Computed values

We ran r2SCAN+D4, harmonic on HfSe₂S [P2₁/m] and found that its lowest optical phonon at Γ (negative if imaginary) by r2SCAN is -10 cm⁻¹, its highest phonon at Γ without the LO shift by r2SCAN is 332 cm⁻¹, its lowest phonon among the waves that double the cell (negative if imaginary) by r2SCAN is -10 cm⁻¹, its most imaginary phonon (negative, or 0 if there is none) by r2SCAN is -10 cm⁻¹ and its top of the phonon spectrum by r2SCAN is 343 cm⁻¹.

We ran DFT (PBEsol) on YLu₂S₄ [Cmmm] (wavelength: 633, thickness: 10) and found that its mean absorption of a small sphere in water from 400 to 700 nm is 4.4 μm² per μm³, its mean absorption of a small sphere in water from 700 to 1350 nm is 23.3 μm² per μm³ and its mean ε2 of the transitions between bands from 800 to 2500 nm is 0.1.

When SrMgCd2 [Fm-3m] is calculated with r2SCAN meta-GGA, the width of the hyperbolic range of photon energy is 0.00 eV, the chroma C* is 14, the lightness L* is 86, the redness a* is 0.00, the yellowness b* is 14 and the least plasma energy over polarisations is 5.52 eV.

Experiment gives TeO2 (P41212) a volume of 14.66 Å³/atom (diffraction). We ran r2SCAN+D4 on tellurium dioxide (TeO₂) [P4̄2₁m] and found that its volume is 17 Å³ per atom.